Calculated properties

Calculations on tetragonal In₂ZnZr₃ in P4/mmm with DFT-LDA yield a formation enthalpy of -0.4 eV atom⁻¹.
With DFT (PBEsol), we obtain for γ′-trinickel aluminide in Pm3̄m (uniaxial strain ∥ [001]: +1%) a DOS within ~0.2 eV of E_F of 0.898 states/eV per atom, a Fermi-surface average of v_F of 2.378 10⁵ m/s, a spin polarization around the Fermi energy of -38.58 %, a maximum local spin moment of 0.257 μB, a strain energy per atom of 0.492 meV/atom and a σ_uniaxial (tensile > 0) of 1.444 GPa. In the lab, unstrained Ni3Al (cubic Cu3Au type (L1_2), Pm-3m) shows an ordered moment of 0.075 μB (for Ni, magnetisation).
Calculations on B11 TiAu in P4/nmm with r²SCAN+SOC yield a DOS within ~0.2 eV of E_F of 0.509 states/eV per atom and a Fermi-surface average of v_F of 4.316 10⁵ m/s.
With HSE06 hybrid DFT, we obtain for Ba2O2Te in C2/m a theoretical E_g of 2.1 eV.
Calculations on tetragonal CN₂Zr₄ in I4/mmm with PET-OMat-S (machine-learned potential) yield a volume per atom of 14 Å³ per atom.
Calculations on tetragonal AgPdSn₂ in P4/mmm with r²SCAN+SOC yield a formation enthalpy of -0.1 eV atom⁻¹.
Calculations on trigonal Ge₂SiSn in P3m1 (at 4.5 GPa) with r2SCAN meta-GGA yield an a of 4.022 Å, a c-axis lattice parameter of 6.700 Å, a crystallographic density D_x of 5.165 g/cm^3, an average nearest-neighbor distance of 2.450 Å, a smallest first-neighbour distance of germanium of 2.419 Å and a largest Ge–ligand distance in the first coordination shell of 2.530 Å.
With DFT (PBEsol), we obtain for Rb2AgIrF6 in Fm-3m a lowest optical phonon frequency at Γ (imaginary shown as negative) of -53.33 cm⁻¹.
With r2SCAN meta-GGA, we obtain for monoclinic Au₃Co₂NiO₆ in C2/m (remark: not the ground state) a theoretical E_g of 0.0 eV.
With r²SCAN+D3(BJ), we obtain for monoclinic C₂H₃HgClN in P2₁/m a formation enthalpy of 0.0 eV atom⁻¹.
With Stillinger-Weber (force field), we obtain for rhombohedral Cd₆Se₇Zn in R3m a volume per atom of 27 Å³ per atom.
Calculations on Zr3IrRh2Zn3 in P-62m with DFT (PBEsol) yield an elastic modulus C44 of 67.68 GPa, a ν_VRH of 0.380, a longitudinal sound speed in the polycrystalline material of 4.636 km s⁻¹, a polycrystalline transverse sound velocity of 2.040 km s⁻¹ and a Debye temperature from elastic wave velocities of 270.2 K.
With HSE06 hybrid DFT, we obtain for tetragonal Ir₂TaV in I4̄m2 a bulk modulus B of 307 GPa.
With vdW-DF2, we obtain for tetragonal CLa₂RhZn in P4/mmm a formation enthalpy of -0.5 eV atom⁻¹.
With PET-OMAD-S+D3(BJ) (machine-learned potential), we obtain for orthorhombic Al₆As₅Sb in C222 (at 3 GPa) a κ_l,avg (300 K) of 27.74 W/m-K and an orientation-averaged phonon thermal conductivity at 300 K for isotopically pure material of 27.93 W/m-K.
With rVV10, we obtain for trigonal Hf₂SSe₅Zr in P3m1 a bulk modulus B of 36 GPa.
Calculations on tetragonal Cu₂PtTi in P4mm with r2SCAN meta-GGA yield a crystallographic density D_x of 11.30 g/cm^3, an average nearest-neighbor distance of 2.570 Å, an a of 2.821 Å, a c-axis lattice parameter of 6.833 Å and an average nearest-neighbor distance at the 13-coordinate Pt site of 2.766 Å.
With rev-vdW-DF2, we obtain for trigonal Ag₂CaGa₂Sr in P3̄m1 a volume per atom of 24 Å³ per atom.
Calculations on Ag2ZrCl6 in R-3 with rVV10 (remark: without LO-TO splitting) yield a maximum zone-center phonon frequency (no LO-TO splitting) of 312 cm⁻¹.
With optB88-vdW, we obtain for tetragonal AlAuTe₂ in I4̄2d (remark: without LO-TO splitting) a maximum zone-center phonon frequency (no LO-TO splitting) of 293 cm⁻¹.
Calculations on rhombohedral CGa₃ in R3̄m with r2SCAN meta-GGA yield a formation enthalpy of 0.5 eV atom⁻¹.
With BEEF-vdW, we obtain for Au4MnCu in P2/m a DOS within ~0.4 eV of E_F of 0.391 states/eV per atom, a spin polarization around the Fermi energy of -25.20 % and a maximum local spin moment of 4.061 μB.
Calculations on PtTe in R3m with DFT-LDA yield a DOS within ~0.2 eV of E_F of 0.484 states/eV per atom.
Calculations on ZnSe in R3m with AK13 yield a theoretical E_g of 2.7 eV. When ZnSe (F-43m) is measured, the band gap is 2.6 eV (0 K).